wolframite InTaO<sub>4</sub> (No. 13), -3% strain applied along the [100] axis by LDA (VWN) → calculated E<sub>gap</sub> 3.6 eV
ZnAuSb (P63mc), +3% biaxial strain in the (0001) plane by rMS-RPBEl → mean density of states in a window of roughly ±0.2 eV centred on E<sub>F</sub> 0.304 states/eV per atom
YB<sub>6</sub> (No. 221), biaxially strained by -1% in the (110) plane by HSE → calculated E<sub>gap</sub> 0.0 eV
MgSc<sub>2</sub>SnN<sub>4</sub> (No. 25) by WC → E<sub>form</sub> -1.3 eV atom⁻¹
ordered In<sub>0.75</sub>Al<sub>0.25</sub>N (No. 8) by HSE06@PBE → calculated E<sub>gap</sub> 1.3 eV
2H-AgAlO<sub>2</sub> by MS2 → volume 11 Å^3/atom [measured: volume 11.09 Å³/atom (diffraction)]
AlCo (No. 62) by MACE-MPA-0 (machine-learned potential) → volume 12 Å^3/atom
Cu<sub>2</sub>CdSnTe<sub>4</sub> (No. 121), biaxially strained by -2.4% in the (110) plane by BEEF-vdW → volume 31 Å^3/atom
SnGe5 (Cm), at 0.5 GPa by r²SCAN → maximum first-shell bond length around germanium 2.624 Å
Ru<sub>2</sub>CuNiAl<sub>4</sub> (No. 99) by r²SCAN → mean density of states in a window of roughly ±0.2 eV centred on E<sub>F</sub> 0.482 states/eV per atom, Hill-averaged shear modulus G<sub>H</sub> 76.24 GPa, E<sub>VRH</sub> 200.5 GPa, elastic tensor component C<sub>11</sub> 265.9 GPa, elastic tensor component C<sub>12</sub> 107.6 GPa, elastic tensor component C<sub>13</sub> 166.3 GPa
SnSi5C3Ge3 (P3m1) by LDA (remark: doubtful: it includes the strain energy of another functional's geometry) → E<sub>form</sub> 0.3 eV atom⁻¹
ordered Hf<sub>0.5</sub>Zr<sub>0.5</sub>Ta<sub>3</sub>Ge<sub>2</sub> (No. 38) by MS-B86bl → calculated E<sub>gap</sub> 0.0 eV
C<sub>12</sub>H<sub>4</sub>F<sub>4</sub>Cl<sub>2</sub>Se<sub>2</sub> (No. 2), -1.5% strain applied along the [010] axis by rVV10 → volume 13 Å^3/atom
Ru3AgCu4 (Cm) by r²SCAN → mean distance between the ruthenium site and the 12 closest atoms 2.649 Å
WMoSe4 (Pm) by HSE06+D3 → calculated E<sub>gap</sub> 1.5 eV [measured: Mo0.5W0.5Se2 (monolayer, P63/mmc): optical gap 1.65 eV (monolayer, 12 K, photoluminescence)]
LaFeNb<sub>2</sub>O<sub>7</sub>Cl (No. 123) by r²SCAN → calculated density 4.923 g/cm³, average nearest-neighbour interatomic distance 2.054 Å, unit-cell edge length a 3.865 Å, c 11.92 Å, mean distance between the iron site and the 2 closest atoms 1.899 Å [measured: a = 3.879, c = 11.861 Å (powder X-ray diffraction)]
NpSe (Fm-3m) by LDA → compression modulus 95 GPa [measured: bulk modulus 60 GPa]
BaNiPb<sub>2</sub> (No. 63) by HSE → softest optical mode frequency at q = 0 (negative if unstable) 28.30 cm-1
ZrTaTi6 (Amm2) by HSE → E<sub>form</sub> 0.1 eV atom⁻¹
SrY2Te4 (P2/m) by HSE → θ<sub>D</sub> from elastic constants 200.9 K
Al<sub>4</sub>B<sub>3</sub>P<sub>3</sub>As<sub>4</sub> (No. 160) by MACE-MPA-0 (machine-learned potential) → compression modulus 80 GPa
α-nitrogen (N), external pressure of 1.5 GPa by HSE06+D3 (remark: doubtful: the pseudopotential, basis or grid may have caused an error) → unit-cell edge length a 5.202 Å, calculated density 1.321 g/cm³, ΔV/V -17.48 % [measured: N (α, Pa-3) at ambient pressure: a = 5.661 Å (below -237.6 °C); N2 (face-centred cubic, Pa-3) at ambient pressure: density 1.026 g/cm³ (single crystal)]
Cu<sub>2</sub>CdSiSe<sub>2</sub>Te<sub>2</sub> (No. 5) by r²SCAN → electron band mass 0.10 m_e
MnRh2WO8 (P2/m) by GGA-PBEsol (remark: doubtful: it relaxed to a cell whose proportions differ from the given one's by over 8%) → volume 10 Å^3/atom
SrYNaSe<sub>3</sub> (No. 63) by r²SCAN → E<sub>form</sub> -1.9 eV atom⁻¹
Cs<sub>2</sub>InSb (No. 11), -0.5% strain applied along the [010] axis by r²SCAN → volume 50 Å^3/atom
ZrMo2 (Fd-3m), on the lattice of ZrCo2 by MACE-MPA-0 (machine-learned potential) → compression modulus 427 GPa [measured: unstrained ZrMo2 (C15 Laves, Fd-3m): bulk modulus 200.4 GPa (polycrystal, sample with 5% Mo, corrected for porosity, ultrasonic pulse-echo)]
ordered W0.5Mo0.5AsBr (P3m1, #156), ε_biax = -1% in the (0001) plane by r2SCAN+D3(BJ) → hole effective mass (harmonic mean over directions) 2.053 m_e
V<sub>2</sub>WFe (No. 225) by HSE → compression modulus 252 GPa
Ti<sub>2</sub>ZnGa<sub>3</sub> (No. 65) by OFR2 → mean density of states in a window of roughly ±0.2 eV centred on E<sub>F</sub> 0.427 states/eV per atom
FeSbO4 (I41md) by PBEsol+DMFT → maximum PM-phase persistent d-shell moment 4.709 Bohr magnetons, largest instantaneous d-electron local moment 4.736 Bohr magnetons
Pd<sub>5</sub>Ag<sub>2</sub>Te (No. 107) by HSE03+SOC → volume 17 Å^3/atom